DFT results

[BLYP] spinel CdCr2O4 in Fd-3m (remark: in its own antiferromagnetic order): magnetic moment per atom = 0.00 μ_B/atom
[r2SCAN+rVV10] Tl3VS4 in I-43m: ΔE_f = -0.72 eV atom⁻¹
[BEEF-vdW] B4C in Cm, no. 8: G (polycrystalline average) = 202 GPa, Young's modulus (isotropic average) = 472 GPa, Poisson coefficient ν in the isotropic approximation = 0.168; vs lab value: B4C (B4C type, R-3m): Poisson's ratio = 0.207; B4C (R-3m): shear modulus = 197.3 GPa (ceramic, 298 K, ultrasonic), Young's modulus = 441 GPa (298 K)
[optB86b-vdW] Ti3GeC2 MAX phase: average volume per atom = 12.2 Å³ per atom
[r2SCANh] VCuRb2S4 in Fddd, no. 70: computed smallest direct band-gap energy E_g,dir = 2.44 eV
[revTPSS] In5RhCe in P4/mmm, no. 123: magnetic moment per atom = 0.13 μ_B/atom
[DFT-HSE06] VAgK2S4 in Fddd, no. 70, lattice parameters and atomic positions from r2SCAN+rVV10: computed smallest direct band-gap energy E_g,dir = 2.40 eV
[B3LYP] TiCu2Rb2S4 in P42/mcm, no. 132: average volume per atom = 25.0 Å³ per atom; vs lab value: volume = 22.95 Å³/atom (153 K, diffraction)